VMoO5 (P4/n)
functional: DFT-HSE06
calculated minimum direct band gap: 3.08 eV
calculated Eg^SOC: 3.06 eV
observed: optical gap = 0.9 eV (direct allowed plot, lower of two edges, photoacoustic spectroscopy), band gap = 1.6 eV (photoacoustic spectroscopy)

ordered Ga0.75Al0.25N (Pmn21)
functional: DFT-HSE06
calculated minimum direct band gap: 3.79 eV
calculated Eg^SOC: 3.78 eV
observed: Ga0.75Al0.25N (alloy, P63mc): band gap = 3.95 eV (film, 106 nm, 300 K, spectroscopic ellipsometry)